Simulation summary

compound	symmetry	case	functional	remark	result	experiment
C49 HfSi2	Cmcm, #63	-	HSE12	-	volume per atom 16.2 Å³/atom	volume = 16.23 Å³/atom (diffraction)
AgTlTe	P4/nmm	-	DFT (PBEsol)	-	CBM effective mass 0.14 m_0	-
hexagonal CdHOBr	P63mc, #186	+1.5% (0001) biaxial strain	SevenNet-0+D3(BJ) (machine-learned potential)	-	strain energy 1.817 meV/atom; mean in-plane normal stress in the tension-positive convention 1.158 GPa	-
monoclinic Ga2TeS4	C2/m, #12	-	rVV10	-	CBM effective mass 0.42 m_0	-
rhombohedral La2Ca3	R-3m, #166	at 4 gigapascals	r2SCAN meta-GGA	without LO-TO splitting	highest optical phonon frequency at Γ 185 cm⁻¹	-
trigonal Cd2MgS2Te	P3m1, #156	+1.5% (0001) biaxial strain	DFT (PBEsol)	-	calculated bandgap 0.22 eV	-
LaIrCu	Imma	-	DFT (PBEsol)	-	N(E) within ~0.2 eV of EF 0.488 states/eV per atom; shear modulus (VRH average) 43.79 GPa; Hill Young's modulus EH 118.9 GPa; free-carrier plasma energy averaged over all directions 3.224 eV; direction-averaged ρλ 19.80 10⁻¹⁶ Ω m²; polycrystalline Poisson's ratio ν (Hill average) 0.358	-
MnPtS4	P-1	-	rVV10	-	B0 44 GPa	-
monoclinic Ge2S3	C2/m, #12	-	r2SCAN+rVV10	-	N(E) within ~0.2 eV of EF 0.299 states/eV per atom	-
tetragonal RhYBC	P4/nmm, #129	-	HSE06 hybrid DFT	-	B0 179 GPa	-
tetragonal RuNb4	I4/m, #87	-	DFT-LDA	doubtful: it includes the strain energy of another functional's geometry	E_f -0.14 eV per atom	-
monoclinic ordered Mg0.25Hg0.75S0.5Te0.5	Pm, #6	+0.8% (001) biaxial strain	DFT (PBEsol)	-	calculated bandgap 0.00 eV	-